DFT results

## CuCd2InSe4 (Cm)
PET-OMat-S (machine-learned potential) results
formation energy: -0.51 eV/atom

## InGa6P7 (Imm2)
HSE06 results
formation energy: -0.48 eV/atom

## ordered InP₀.₆Sb₀.₄ (I4̄m2, no. 119)
BEEF-vdW results
formation energy: -0.13 eV/atom

## YScPdCu (F-43m)
r2SCAN results
formation energy: -0.56 eV/atom

## ZnPtMg₂Sr (I4mm, no. 107)
vdW-DF3-opt2 results
remark: doubtful: it includes the strain energy of another functional's geometry
formation energy: -0.52 eV/atom

## La₄AsPBr₄ (C2/m, no. 12)
LDA results
remark: doubtful: it includes the strain energy of another functional's geometry
formation energy: -1.98 eV/atom

## Pt₃Te₅Se (R3, no. 146)
BEEF-vdW results
formation energy: -0.34 eV/atom

## Cd2Zn3STe4 (R3m)
optB88-vdW results
formation energy: -0.46 eV/atom

## Zn₃SiGe₂P₆ (C2, no. 5)
PBEsol+D3(BJ) results
remark: doubtful: it includes the strain energy of another functional's geometry
formation energy: -0.17 eV/atom

## Al₃Cu₂PdZr₃ (P6̄2m, no. 189)
LDA results
formation energy: -0.61 eV/atom

## RhW (P4/mmm, no. 123)
LDA results
formation energy: -0.21 eV/atom

## RhCu₃ (P6₃/mmc, no. 194)
MACE-MPA-0 (machine-learned potential) results
formation energy: 0.04 eV/atom

## zinc-blende MgTe
HSE06 results
remark: doubtful: it includes the strain energy of another functional's geometry
formation energy: -1.03 eV/atom
measured: MgTe (P63mc): formation enthalpy = -208 kJ/mol (powder, tabulated experimental enthalpy)

## Rh2CuNi3 (Cmmm)
r2SCAN+rVV10 results
formation energy: 0.12 eV/atom

## Al₅P₃NSb (R3m, no. 160)
HSE06 results
formation energy: -0.47 eV/atom

## AlInBa (I4/mmm, no. 139)
PET-OMAD-S (machine-learned potential) results
formation energy: -0.26 eV/atom

## Sn₂CdTe₂Se (C2, no. 5)
PBEsol results
formation energy: -0.32 eV/atom

## AlGa₆AsSb₆ (Imm2, no. 44)
r2SCAN results
formation energy: -0.26 eV/atom

## PbCsBr₃ (Cmcm, no. 63)
PBEsol results
formation energy: -1.42 eV/atom

## clinopyroxene MgGeO3 (C2/c)
MACE-MPA-0 (machine-learned potential) results
formation energy: -2.31 eV/atom
measured: MgGeO3 (phase not stated): formation enthalpy = -1208.3 kJ/mol (298 K)

## CuSrLiCl₃F₃ (P1, no. 1)
r2SCAN results
remark: not the ground state
formation energy: -2.24 eV/atom

## VPtTe4 (P-3m1)
r2SCAN+rVV10 results
formation energy: -0.43 eV/atom

## NbCu5 (F-43m)
MACE-MPA-0 (machine-learned potential) results
formation energy: 0.10 eV/atom

## CuTa₂ (P2₁/m, no. 11)
HSE06 results
formation energy: 0.11 eV/atom

## RhTi₆Te₂ (P6̄2m, no. 189)
r2SCAN results
formation energy: -0.55 eV/atom

## Au₃Si (Pmm2, no. 25)
LDA results
remark: doubtful: it includes the strain energy of another functional's geometry
formation energy: 0.10 eV/atom

## GaRhIrTi (I4̄m2, no. 119)
r2SCAN results
formation energy: -0.93 eV/atom

## ordered Sn₀.₂₅Si₀.₅Ge₀.₂₅ (Cm, no. 8)
HSE06 results
formation energy: 0.10 eV/atom

## CdLiFrTeSe (C222₁, no. 20)
r2SCAN+SOC results
formation energy: -1.13 eV/atom

## Cu₃CaB (P4mm, no. 99)
HSE06 results
formation energy: -0.02 eV/atom

## MgSiO3 (R32)
HSE06 results
formation energy: -2.76 eV/atom
measured: MgSiO3 (I): formation enthalpy = -1548.9 kJ/mol (298.15 K, HF solution calorimetry)

## Sr2Se3 (I41md)
PET-OMat-S (machine-learned potential) results
formation energy: -1.53 eV/atom